Relaxed structures from a DFT study of interstitial Ti in AlSb (F-43m)

They can include metastable forms and reference structures, such as a clean host or a free molecule. Learned potentials proposed many of the starting structures, and made any amorphous part.

A periodic cell (Al27Sb27Ti, charge -2), relaxed in HSE06:
55
Lattice="9.2372 0 -9.2372 0 9.2372 -9.2372 9.2372 9.2372 0" pbc="T T T"
Al 12.351 12.326 -18.447
Sb 13.891 13.897 -16.955
Sb 10.789 10.792 -16.922
Sb 16.946 16.955 -16.938
Al 12.33 9.253 -15.381
Al 9.268 12.331 -15.359
Al 12.346 15.403 -15.374
Sb 10.777 7.687 -13.883
Sb 7.7 10.777 -13.868
Ti 13.853 13.872 -13.856
Sb 16.949 13.886 -13.879
Sb 13.854 16.999 -13.858
Sb 13.871 10.753 -13.845
Sb 10.764 13.901 -13.822
Al 15.35 15.392 -12.354
Al 12.314 6.163 -12.309
Al 9.229 9.21 -12.338
Al 15.397 9.252 -12.317
Al 6.166 12.31 -12.309
Al 12.3 12.292 -12.296
Al 9.254 15.383 -12.298
Sb 10.778 4.591 -10.782
Sb 7.67 7.664 -10.808
Sb 13.886 7.69 -10.773
Sb 4.607 10.775 -10.777
Sb 10.77 10.755 -10.78
Sb 16.937 10.786 -10.775
Sb 7.705 13.861 -10.772
Sb 13.832 13.889 -10.753
Sb 10.77 16.957 -10.768
Al 15.363 12.319 -9.263
Al 12.294 15.376 -9.253
Al 9.245 0.016 -9.229
Al 9.232 6.142 -9.243
Al 6.138 9.208 -9.248
Al 12.331 9.213 -9.236
Al 9.238 12.316 -9.24
Al 6.183 15.382 -9.221
Sb 7.694 4.592 -7.695
Sb 4.589 7.688 -7.699
Sb 10.792 7.671 -7.683
Sb 7.697 10.754 -7.709
Sb 13.86 10.776 -7.702
Sb 10.771 13.858 -7.702
Al 6.165 6.165 -6.162
Al 15.388 9.23 -6.16
Al 6.179 12.288 -6.179
Al 12.31 12.311 -6.164
Al 9.22 15.373 -6.174
Al 9.239 9.214 -6.145
Sb 4.62 4.619 -4.619
Sb 7.702 7.692 -4.591
Sb 10.772 10.776 -4.614
Al 12.314 9.229 -3.088
Al 9.21 12.32 -3.114

A periodic cell (Al27Sb27Ti, net moment 4 μB), relaxed in HSE06:
55
Lattice="9.2372 0 -9.2372 0 9.2372 -9.2372 9.2372 9.2372 0" pbc="T T T"
Al 15.408 15.409 -18.47
Sb 10.792 10.762 -16.921
Sb 13.873 13.854 -16.94
Sb 16.938 16.952 -16.937
Al 9.253 12.301 -15.396
Al 18.465 15.404 -15.405
Sb 13.862 10.769 -13.85
Sb 16.929 13.846 -13.879
Ti 13.857 13.882 -13.854
Sb 13.855 16.968 -13.856
Sb 10.764 7.695 -13.848
Sb 7.697 10.79 -13.85
Sb 10.784 13.85 -13.834
Al 6.202 6.212 -12.269
Al 12.312 6.158 -12.312
Al 9.23 9.232 -12.329
Al 12.283 12.21 -12.263
Al 9.249 15.407 -12.305
Sb 10.776 4.6 -10.781
Sb 13.844 7.698 -10.764
Sb 4.627 10.791 -10.779
Sb 16.924 10.759 -10.787
Sb 7.703 13.871 -10.776
Sb 13.84 13.851 -10.772
Sb 10.778 16.952 -10.772
Sb 7.729 7.714 -10.749
Sb 10.725 10.75 -10.732
Al 9.24 0.011 -9.235
Al 9.236 6.112 -9.24
Al 3.07 6.17 -9.24
Al 6.149 9.236 -9.245
Al 12.322 9.236 -9.232
Al 3.077 12.3 -9.228
Al 9.238 12.328 -9.238
Al 15.398 12.297 -9.248
Sb 7.697 4.6 -7.696
Sb 4.631 7.7 -7.709
Sb 10.741 7.714 -7.73
Sb 7.748 10.75 -7.746
Sb 13.845 10.789 -7.698
Sb 10.771 13.871 -7.7
Al 6.165 0.02 -6.168
Al 3.077 3.095 -6.16
Al 6.163 6.158 -6.164
Al 12.272 6.215 -6.208
Al 9.244 9.233 -6.151
Al 6.192 12.21 -6.211
Al 3.091 9.209 -6.148
Sb 4.619 4.636 -4.62
Sb 7.713 7.693 -4.629
Sb 10.776 10.789 -4.628
Al 3.07 0.02 -3.071
Al 6.16 3.096 -3.079
Al 6.154 9.204 -3.084
Al 9.222 12.299 -3.079

A periodic cell (Al27Sb27Ti, net moment 2 μB), relaxed in HSE06:
55
Lattice="9.2372 0 -9.2372 0 9.2372 -9.2372 9.2372 9.2372 0" pbc="T T T"
Sb 10.78 10.777 -16.934
Sb 13.869 13.872 -16.943
Sb 16.941 16.958 -16.94
Al 9.248 12.308 -15.392
Al 15.402 18.466 -15.398
Sb 10.775 7.688 -13.872
Sb 7.695 10.782 -13.856
Sb 13.852 10.801 -13.858
Sb 16.962 13.879 -13.877
Sb 13.852 16.945 -13.859
Sb 10.775 13.87 -13.842
Ti 13.863 13.873 -13.85
Al 6.194 6.163 -12.282
Al 9.232 9.219 -12.345
Al 15.4 9.242 -12.313
Al 6.164 12.322 -12.311
Al 9.252 15.393 -12.287
Al 12.313 18.467 -12.31
Al 12.253 12.275 -12.236
Sb 10.786 4.611 -10.788
Sb 7.709 7.701 -10.768
Sb 13.867 7.689 -10.777
Sb 10.747 10.736 -10.751
Sb 4.619 10.781 -10.78
Sb 16.931 10.784 -10.781
Sb 7.704 13.867 -10.773
Sb 10.775 16.957 -10.77
Sb 13.836 13.879 -10.749
Al 9.235 0.007 -9.241
Al 9.233 6.125 -9.242
Al 6.131 9.218 -9.243
Al 12.342 9.224 -9.234
Al 3.081 12.308 -9.231
Al 9.237 12.332 -9.236
Al 15.391 12.31 -9.242
Al 6.189 15.394 -9.227
Al 12.285 15.391 -9.242
Sb 7.69 4.612 -7.687
Sb 4.605 7.689 -7.698
Sb 10.756 7.706 -7.72
Sb 7.722 10.737 -7.728
Sb 13.857 10.778 -7.693
Sb 10.773 13.864 -7.701
Al 6.155 6.159 -6.154
Al 12.274 6.178 -6.202
Al 3.073 9.236 -6.164
Al 6.237 12.278 -6.224
Al 12.311 12.32 -6.165
Al 9.229 15.39 -6.192
Al 9.24 9.225 -6.134
Sb 4.619 4.614 -4.62
Sb 7.7 7.69 -4.606
Sb 10.783 10.778 -4.619
Al 3.083 6.159 -3.085
Al 9.23 12.309 -3.086

A periodic cell (Al27Sb27Ti, charge +3, net moment 1 μB), relaxed in DD-RSH-CAM with forces of up to 0.13 eV/Å left:
55
Lattice="9.2372 0 -9.2372 0 9.2372 -9.2372 9.2372 9.2372 0" pbc="T T T"
Al 12.302 12.308 -18.464
Al 15.414 15.411 -18.468
Sb 10.77 10.762 -16.942
Sb 13.868 13.838 -16.904
Sb 16.936 16.933 -16.934
Al 12.301 9.247 -15.407
Sb 10.784 7.686 -13.856
Sb 7.691 10.782 -13.854
Sb 13.862 10.796 -13.859
Sb 10.766 13.849 -13.86
Ti 13.845 13.82 -13.865
Sb 16.921 13.841 -13.865
Sb 13.852 16.938 -13.857
Al 9.232 9.239 -12.357
Al 9.235 3.066 -12.3
Al 15.41 9.243 -12.303
Al 6.223 6.246 -12.242
Al 12.218 12.26 -12.217
Sb 10.787 4.608 -10.784
Sb 13.862 7.684 -10.777
Sb 4.614 10.787 -10.781
Sb 16.939 10.763 -10.773
Sb 13.86 13.842 -10.769
Sb 7.694 13.855 -10.781
Sb 10.772 16.933 -10.773
Sb 7.748 7.733 -10.728
Sb 10.73 10.71 -10.734
Al 6.112 9.234 -9.251
Al 6.182 3.06 -9.228
Al 9.232 6.11 -9.243
Al 3.062 6.181 -9.235
Al 12.357 9.242 -9.237
Al 18.47 9.234 -9.236
Al 9.248 12.359 -9.248
Sb 10.721 7.733 -7.763
Sb 7.767 10.694 -7.775
Sb 7.69 4.608 -7.686
Sb 4.613 7.69 -7.688
Sb 13.857 10.776 -7.689
Sb 10.781 13.854 -7.693
Al 6.294 12.214 -6.268
Al 6.18 0.014 -6.172
Al 3.085 3.094 -6.156
Al 9.234 3.061 -6.178
Al 0.002 6.178 -6.174
Al 6.155 6.164 -6.155
Al 12.226 6.267 -6.223
Al 9.249 9.236 -6.123
Sb 4.62 4.617 -4.618
Sb 7.691 7.689 -4.617
Sb 10.781 10.783 -4.62
Al 3.056 0.014 -3.057
Al 6.155 3.095 -3.082
Al 3.086 6.163 -3.081
Al 9.233 6.182 -3.063

A periodic cell (Al27Sb27Ti, charge +2, net moment 2 μB), relaxed in DD-RSH-CAM:
55
Lattice="9.2372 0 -9.2372 0 9.2372 -9.2372 9.2372 9.2372 0" pbc="T T T"
Sb 10.768 10.779 -16.943
Sb 13.873 13.844 -16.936
Sb 16.941 16.946 -16.94
Al 12.297 9.247 -15.414
Sb 10.789 7.697 -13.857
Sb 13.859 10.817 -13.859
Ti 13.859 13.828 -13.858
Sb 16.938 13.847 -13.87
Sb 13.855 16.945 -13.857
Sb 7.692 10.787 -13.85
Sb 10.767 13.849 -13.843
Al 9.227 9.223 -12.36
Al 15.414 9.246 -12.298
Al 6.224 6.231 -12.245
Al 12.195 12.248 -12.197
Sb 10.787 4.626 -10.787
Sb 13.86 7.695 -10.788
Sb 4.623 10.789 -10.783
Sb 16.941 10.78 -10.77
Sb 7.697 13.847 -10.776
Sb 13.841 13.848 -10.769
Sb 10.77 16.946 -10.772
Sb 7.744 7.73 -10.73
Sb 10.725 10.692 -10.724
Al 9.236 0.003 -9.238
Al 6.18 3.058 -9.226
Al 9.237 6.11 -9.238
Al 3.049 6.183 -9.225
Al 6.112 9.222 -9.249
Al 12.363 9.221 -9.228
Al 9.242 12.329 -9.241
Sb 7.76 10.688 -7.761
Sb 7.687 4.626 -7.688
Sb 4.616 7.697 -7.686
Sb 10.735 7.726 -7.746
Sb 13.851 10.786 -7.692
Sb 10.777 13.847 -7.696
Al 6.289 12.236 -6.283
Al 6.182 0.013 -6.181
Al 3.086 3.088 -6.152
Al 9.225 3.058 -6.181
Al 0.012 6.182 -6.186
Al 6.15 6.157 -6.151
Al 12.245 6.23 -6.222
Al 9.251 9.219 -6.117
Sb 4.619 4.624 -4.619
Sb 7.686 7.698 -4.618
Sb 10.782 10.787 -4.626
Al 3.055 0.013 -3.055
Al 0.011 3.058 -3.058
Al 6.153 3.089 -3.084
Al 3.088 6.157 -3.087
Al 9.222 6.183 -3.05
Al 3.057 3.06 -0.009
Al 6.187 6.181 -0.009

A periodic cell (Al27Sb27Ti, charge +1, net moment 3 μB), relaxed in DD-RSH-CAM:
55
Lattice="9.2372 0 -9.2372 0 9.2372 -9.2372 9.2372 9.2372 0" pbc="T T T"
Sb 10.776 10.777 -16.937
Sb 13.862 13.858 -16.945
Sb 16.942 16.945 -16.94
Al 9.237 12.303 -15.405
Sb 10.78 7.69 -13.86
Sb 7.695 10.782 -13.855
Sb 13.857 10.768 -13.855
Sb 10.77 13.858 -13.851
Ti 13.859 13.872 -13.853
Sb 16.943 13.856 -13.861
Sb 13.855 16.952 -13.857
Al 6.211 6.215 -12.262
Al 9.235 9.229 -12.346
Al 12.256 12.253 -12.254
Al 9.239 15.406 -12.298
Sb 10.782 4.617 -10.784
Sb 13.86 7.69 -10.781
Sb 4.619 10.782 -10.782
Sb 16.938 10.777 -10.774
Sb 7.698 13.854 -10.779
Sb 13.851 13.856 -10.766
Sb 10.772 16.946 -10.77
Sb 7.731 7.725 -10.743
Sb 10.745 10.735 -10.747
Al 9.238 0.005 -9.237
Al 6.169 3.063 -9.234
Al 9.237 6.122 -9.238
Al 6.128 9.229 -9.24
Al 12.345 9.23 -9.237
Al 9.237 12.329 -9.238
Al 6.179 15.406 -9.238
Al 12.297 15.404 -9.236
Sb 7.692 4.617 -7.692
Sb 4.615 7.69 -7.694
Sb 10.742 7.725 -7.734
Sb 7.727 10.735 -7.731
Sb 13.853 10.781 -7.694
Sb 10.777 13.852 -7.696
Al 6.172 0.004 -6.172
Al 3.082 3.082 -6.155
Al 6.155 6.154 -6.155
Al 12.262 6.217 -6.214
Al 3.065 9.232 -6.172
Al 6.22 12.253 -6.22
Al 9.237 15.404 -6.177
Al 9.239 9.23 -6.132
Sb 4.619 4.619 -4.619
Sb 7.696 7.69 -4.616
Sb 10.78 10.781 -4.622
Al 3.065 0.003 -3.067
Al 6.157 3.081 -3.081
Al 3.083 6.154 -3.083
Al 6.174 9.232 -3.065
Al 9.239 12.301 -3.07
Al 3.069 3.065 -0.003

A periodic cell (Al27Sb27Ti, net moment 2 μB), relaxed in DD-RSH-CAM with forces of up to 0.11 eV/Å left:
55
Lattice="9.2372 0 -9.2372 0 9.2372 -9.2372 9.2372 9.2372 0" pbc="T T T"
Sb 10.775 10.791 -16.937
Sb 13.879 13.868 -16.932
Sb 16.949 16.961 -16.941
Al 12.311 9.254 -15.401
Al 9.246 12.314 -15.387
Al 15.405 18.465 -15.399
Sb 10.786 7.688 -13.883
Sb 7.697 10.781 -13.856
Sb 13.857 10.806 -13.855
Sb 16.969 13.879 -13.89
Sb 13.847 16.953 -13.862
Sb 10.784 13.869 -13.834
Ti 13.869 13.879 -13.841
Al 9.234 9.207 -12.356
Al 6.188 6.165 -12.284
Al 15.403 9.252 -12.309
Al 9.246 15.399 -12.283
Al 12.311 18.467 -12.306
Al 12.255 12.261 -12.227
Sb 10.79 4.614 -10.784
Sb 7.706 7.708 -10.77
Sb 13.878 7.686 -10.781
Sb 4.619 10.781 -10.778
Sb 16.931 10.806 -10.782
Sb 7.703 13.856 -10.774
Sb 10.769 16.961 -10.764
Sb 10.737 10.717 -10.746
Sb 13.818 13.88 -10.741
Al 9.229 0.024 -9.244
Al 9.226 6.126 -9.25
Al 6.12 9.207 -9.242
Al 12.348 9.216 -9.24
Al 3.087 12.313 -9.229
Al 9.236 12.311 -9.239
Al 15.384 12.317 -9.238
Al 6.196 15.399 -9.228
Al 12.272 15.395 -9.231
Sb 7.691 4.614 -7.686
Sb 4.591 7.69 -7.689
Sb 10.747 7.71 -7.731
Sb 7.728 10.718 -7.739
Sb 13.859 10.772 -7.695
Sb 10.772 13.845 -7.701
Al 6.151 6.162 -6.153
Al 12.272 6.192 -6.207
Al 6.25 12.262 -6.221
Al 12.316 12.31 -6.16
Al 9.241 15.392 -6.2
Al 9.237 9.216 -6.131
Sb 4.617 4.617 -4.621
Sb 7.694 7.689 -4.599
Sb 10.779 10.773 -4.617
Al 6.16 3.081 -3.078
Al 3.085 6.161 -3.087
Al 9.237 12.317 -3.091

A periodic cell (Al27Sb27Ti, charge -1, net moment 1 μB), relaxed in DD-RSH-CAM with forces of up to 0.12 eV/Å left:
55
Lattice="9.2372 0 -9.2372 0 9.2372 -9.2372 9.2372 9.2372 0" pbc="T T T"
Al 12.336 12.324 -18.46
Sb 10.782 10.806 -16.926
Sb 13.904 13.864 -16.94
Sb 16.949 16.958 -16.94
Al 12.319 9.26 -15.389
Al 9.246 12.322 -15.375
Al 15.403 18.472 -15.403
Sb 10.786 7.683 -13.881
Sb 7.698 10.779 -13.859
Sb 13.86 10.834 -13.856
Ti 13.854 13.892 -13.856
Sb 16.96 13.863 -13.888
Sb 13.855 17.013 -13.852
Sb 10.755 13.874 -13.817
Al 9.225 9.198 -12.351
Al 6.157 6.177 -12.329
Al 15.399 9.258 -12.323
Al 6.163 12.313 -12.309
Al 9.247 15.394 -12.281
Al 12.23 12.276 -12.248
Sb 10.785 4.605 -10.783
Sb 7.693 7.686 -10.782
Sb 13.888 7.687 -10.781
Sb 10.743 10.707 -10.751
Sb 4.607 10.779 -10.78
Sb 16.933 10.802 -10.78
Sb 7.707 13.853 -10.767
Sb 13.815 13.866 -10.761
Sb 10.765 16.962 -10.762
Al 6.12 9.201 -9.255
Al 9.239 0.025 -9.232
Al 9.237 6.131 -9.245
Al 12.35 9.203 -9.23
Al 9.239 12.298 -9.238
Al 15.376 12.324 -9.249
Al 6.194 15.388 -9.223
Al 12.283 15.389 -9.246
Sb 7.694 4.61 -7.694
Sb 4.592 7.687 -7.691
Sb 10.771 7.692 -7.705
Sb 7.729 10.703 -7.735
Sb 13.862 10.778 -7.701
Sb 10.771 13.851 -7.707
Al 6.155 6.159 -6.156
Al 12.306 6.192 -6.155
Al 6.249 12.267 -6.23
Al 12.314 12.313 -6.165
Al 9.231 15.385 -6.187
Al 9.25 9.202 -6.129
Sb 4.619 4.617 -4.618
Sb 7.694 7.684 -4.595
Sb 10.776 10.781 -4.619
Al 3.086 6.16 -3.078
Al 12.298 9.236 -3.077
Al 9.232 12.316 -3.101

A periodic cell (Al27Sb27Ti, charge +4), relaxed in DD-RSH-CAM:
55
Lattice="9.2372 0 -9.2372 0 9.2372 -9.2372 9.2372 9.2372 0" pbc="T T T"
Sb 13.859 13.82 -16.96
Sb 10.818 10.756 -16.937
Sb 16.921 16.847 -16.945
Sb 13.863 10.753 -13.891
Sb 10.751 13.812 -13.887
Sb 16.932 13.826 -13.884
Sb 13.855 16.924 -13.881
Sb 10.783 7.666 -13.85
Sb 7.7 10.756 -13.799
Al 6.277 6.163 -12.318
Al 9.265 9.19 -12.325
Al 12.307 12.185 -12.328
Ti 12.303 15.387 -12.329
Sb 16.91 10.76 -10.853
Sb 10.772 4.606 -10.793
Sb 13.834 7.667 -10.803
Sb 4.639 10.782 -10.752
Sb 10.752 10.753 -10.764
Sb 7.681 13.823 -10.771
Sb 13.857 13.818 -10.777
Sb 10.749 16.925 -10.782
Sb 7.706 7.719 -10.748
Al 9.255 6.134 -9.272
Al 12.317 9.192 -9.28
Al 6.169 9.249 -9.225
Al 9.231 12.306 -9.245
Al 9.113 0.096 -9.143
Al 6.248 2.973 -9.146
Al 3.074 6.161 -9.118
Sb 7.688 4.664 -7.708
Sb 4.642 7.72 -7.69
Sb 10.736 7.719 -7.727
Sb 7.691 10.798 -7.707
Sb 13.787 10.759 -7.715
Sb 10.753 13.826 -7.695
Al 6.258 0.1 -6.272
Al 9.121 2.969 -6.269
Al 12.301 6.157 -6.301
Al 9.212 9.248 -6.19
Al 6.148 12.305 -6.171
Al 3.081 3.092 -6.145
Al 0.02 6.147 -6.137
Al 6.123 6.138 -6.144
Al 3.06 9.193 -6.138
Sb 7.673 7.719 -4.666
Sb 10.736 10.786 -4.661
Sb 4.608 4.609 -4.62
Al 3.069 0.138 -3.09
Al 0.007 3.09 -3.083
Al 6.129 3.086 -3.093
Al 3.071 6.125 -3.088
Al 9.101 6.153 -3.102
Al 6.114 9.191 -3.091
Al 3.055 3.083 -0.029
Al 6.118 6.142 -0.043

A periodic cell (Al27Sb27Ti, charge +4, net moment 2 μB), relaxed in DD-RSH-CAM:
55
Lattice="9.2372 0 -9.2372 0 9.2372 -9.2372 9.2372 9.2372 0" pbc="T T T"
Sb 13.858 13.818 -16.958
Sb 10.807 10.758 -16.94
Sb 16.922 16.862 -16.946
Al 12.299 9.213 -15.384
Sb 10.774 7.662 -13.857
Sb 13.857 10.748 -13.884
Sb 10.724 13.793 -13.911
Sb 16.932 13.823 -13.88
Sb 13.891 16.946 -13.927
Sb 7.695 10.759 -13.82
Al 6.243 6.161 -12.325
Al 9.251 9.212 -12.329
Al 12.306 12.226 -12.328
Ti 12.317 15.413 -12.315
Sb 10.771 4.597 -10.794
Sb 7.7 7.705 -10.762
Sb 13.839 7.662 -10.797
Sb 10.753 10.748 -10.773
Sb 4.63 10.768 -10.765
Sb 16.916 10.759 -10.835
Sb 7.679 13.819 -10.774
Sb 13.883 13.778 -10.749
Sb 10.704 16.946 -10.744
Al 9.249 6.149 -9.269
Al 12.312 9.213 -9.273
Al 9.13 0.082 -9.152
Al 6.237 2.995 -9.159
Al 3.07 6.162 -9.152
Al 6.162 9.252 -9.233
Al 9.228 12.313 -9.245
Sb 7.69 4.651 -7.706
Sb 4.631 7.705 -7.694
Sb 10.746 7.703 -7.724
Sb 7.692 10.775 -7.706
Sb 13.801 10.759 -7.714
Sb 10.755 13.824 -7.698
Al 6.247 0.084 -6.262
Al 12.307 6.158 -6.27
Al 9.146 2.997 -6.248
Al 3.073 3.086 -6.152
Al 9.219 9.248 -6.18
Al 6.149 12.312 -6.172
Al 0.009 6.148 -6.149
Al 6.127 6.15 -6.147
Sb 7.674 7.703 -4.653
Sb 4.604 4.598 -4.622
Sb 10.749 10.769 -4.648
Al 3.072 0.084 -3.088
Al 0.005 3.086 -3.09
Al 6.132 3.085 -3.09
Al 3.069 6.145 -3.089
Al 9.129 6.157 -3.092
Al 6.122 9.213 -3.09
Al 3.063 3.084 -0.027
Al 6.128 6.144 -0.032

A periodic cell (Al27Sb27Ti, charge -2), relaxed in DD-RSH-CAM with forces of up to 0.11 eV/Å left:
55
Lattice="9.2372 0 -9.2372 0 9.2372 -9.2372 9.2372 9.2372 0" pbc="T T T"
Al 9.246 9.251 -18.466
Al 12.344 12.324 -18.449
Sb 13.888 13.893 -16.952
Sb 10.79 10.788 -16.921
Sb 16.949 16.953 -16.941
Al 12.329 9.248 -15.383
Al 9.266 12.329 -15.365
Al 12.34 15.41 -15.381
Sb 10.775 7.688 -13.878
Sb 7.699 10.78 -13.871
Ti 13.854 13.874 -13.855
Sb 16.946 13.882 -13.875
Sb 13.854 17.001 -13.858
Sb 13.873 10.755 -13.845
Sb 10.766 13.898 -13.825
Al 12.315 6.162 -12.311
Al 9.227 9.213 -12.339
Al 15.399 9.248 -12.314
Al 6.169 12.311 -12.306
Al 12.298 12.289 -12.293
Al 18.447 12.319 -12.344
Al 9.251 15.385 -12.303
Al 15.357 15.401 -12.348
Sb 10.78 4.595 -10.782
Sb 7.673 7.667 -10.804
Sb 13.88 7.691 -10.773
Sb 4.603 10.777 -10.779
Sb 10.771 10.752 -10.781
Sb 16.939 10.784 -10.77
Sb 7.71 13.862 -10.769
Sb 13.834 13.89 -10.756
Sb 10.767 16.953 -10.766
Al 6.137 9.212 -9.251
Al 15.368 12.321 -9.263
Al 9.231 6.138 -9.244
Al 12.331 9.215 -9.234
Al 9.238 12.312 -9.241
Al 6.18 15.383 -9.222
Al 12.295 15.378 -9.249
Sb 7.693 4.596 -7.694
Sb 4.596 7.689 -7.701
Sb 10.788 7.669 -7.688
Sb 7.699 10.749 -7.708
Sb 13.864 10.78 -7.705
Sb 10.765 13.857 -7.704
Al 6.162 6.163 -6.161
Al 15.393 9.23 -6.165
Al 6.183 12.282 -6.184
Al 12.312 12.314 -6.165
Al 9.219 15.374 -6.171
Al 9.243 9.215 -6.143
Sb 4.623 4.616 -4.615
Sb 7.7 7.694 -4.597
Sb 10.77 10.782 -4.612
Al 12.307 9.23 -3.084

A periodic cell (Al27Sb27Ti, net moment 2 μB), relaxed in DD-RSH-CAM:
55
Lattice="9.2372 0 -9.2372 0 9.2372 -9.2372 9.2372 9.2372 0" pbc="T T T"
Al 9.24 9.24 -18.472
Sb 10.787 10.766 -16.925
Sb 13.869 13.854 -16.935
Sb 16.935 16.947 -16.934
Al 9.253 12.302 -15.396
Al 18.467 15.402 -15.402
Sb 10.773 7.697 -13.851
Sb 7.696 10.789 -13.855
Sb 13.857 10.779 -13.855
Sb 16.929 13.846 -13.878
Ti 13.857 13.88 -13.855
Sb 13.856 16.955 -13.857
Sb 10.785 13.848 -13.837
Al 6.21 6.21 -12.263
Al 12.312 6.153 -12.313
Al 9.232 9.232 -12.334
Al 12.273 12.215 -12.256
Al 9.248 15.404 -12.31
Sb 10.776 4.599 -10.781
Sb 13.849 7.699 -10.776
Sb 4.622 10.791 -10.78
Sb 16.929 10.763 -10.783
Sb 7.698 13.874 -10.779
Sb 13.842 13.852 -10.774
Sb 10.78 16.947 -10.775
Sb 7.734 7.723 -10.745
Sb 10.72 10.744 -10.724
Al 9.237 6.112 -9.239
Al 3.075 6.169 -9.239
Al 15.402 6.169 -9.233
Al 6.143 9.235 -9.242
Al 12.33 9.235 -9.234
Al 3.077 12.302 -9.227
Al 9.239 12.336 -9.237
Al 15.397 12.299 -9.248
Sb 7.755 10.744 -7.752
Sb 7.698 4.599 -7.697
Sb 4.627 7.701 -7.698
Sb 10.738 7.724 -7.734
Sb 13.85 10.789 -7.696
Sb 10.777 13.873 -7.696
Al 6.163 0.012 -6.166
Al 3.079 3.093 -6.157
Al 6.163 6.153 -6.162
Al 12.263 6.214 -6.214
Al 3.086 9.218 -6.152
Al 6.201 12.214 -6.22
Al 9.243 9.233 -6.144
Sb 4.618 4.634 -4.62
Sb 7.703 7.696 -4.623
Sb 10.778 10.789 -4.622
Al 3.074 0.012 -3.073
Al 6.158 3.094 -3.081
Al 6.155 9.218 -3.083
Al 9.222 12.3 -3.081
